DFT results

compound; symmetry; system; theory; remark; result; measured
AuIn₃; -; (100) slab, film thickness ~10 Å; PBEsol; -; electronic density of states near the Fermi level (within about 0.2 eV) 0.425 states/eV per atom; -
IrRh₂Co₄; C2/m; -; HSE06; doubtful: it includes the strain energy of another functional's geometry; formation energy -0.12 eV atom⁻¹; -
Ta₃Mo(0 0 1); Imma; 9.2 Å slab; HSE06; doubtful; electronic density of states near the Fermi level (within about 0.2 eV) 0.831 states/eV per atom; -
TiCu₂Al₄(11-20); R3m; 5.6 Å slab; r2SCAN+rVV10; -; electronic density of states near the Fermi level (within about 0.2 eV) 0.476 states/eV per atom; -
Cd₂GeAs₄; Pnma; -; HSE06; doubtful: the k-points may have missed a band edge, or a crossing of bands; "calculated widest gap in the density of states around E_F 0.849 eV; calculated gap between the highest occupied and lowest unoccupied levels 0.849 eV"; -
Y₇Co₂Te₂; Imm2; -; r²SCAN; -; calculated VBM–CBM gap 0.00 eV; -
CsScGeBr₆(11-20); P312; 14.0 Å slab; HSE06; -; calculated VBM–CBM gap 3.93 eV; -
La4N2O3; C2/m; -; SevenNet-0+D3(BJ) (machine-learned potential); -; average volume per atom 19.0 Å³/atom; -
ZnCdHgO3; C2/m; -; HSE06; -; formation energy -0.87 eV atom⁻¹; -
U₂Co₂In; P4/mbm; -; r²SCAN; -; "cell parameter a 7.388 angstrom; unit-cell parameter c 3.249 angstrom"; a = 7.361 Å (X-ray diffraction)
ZrSe₂; P6₃/mmc; neutral zirconium vacancy (site 1 of 2), 36-atom simulation cell; GFN1-xTB (tight binding); -; "calculated widest gap in the density of states around E_F 0.327 eV; calculated gap between the highest occupied and lowest unoccupied levels 0.327 eV"; undoped ZrSe2 (P-3m1): band gap 1.12 eV (single crystal, optical absorption)
WIrO₆; Fm-3m; -; PBEsol; -; electronic density of states near the Fermi level (within about 0.4 eV) 0.512 states/eV per atom; -
MgZnSn₃O₈; Cm; neutral zinc on the tin site (site 2 of 2), 26 atoms per supercell, pure elements as reference; PBEsol; -; formation energy 4.38 eV; -
ScAgZn₂; F-43m; -; PBEsol; -; incompressibility 98 GPa; -
PtInGa; F-43m; -; r²SCAN; -; ΔE_mix vs. Fm-3m PtIn₂ and Fm-3m PtGa₂ 56.72 meV/atom; -
Ga2AsSb; P21; (001) surface, 10.9 Å film; HSE06; -; electron work function 3.89 eV; -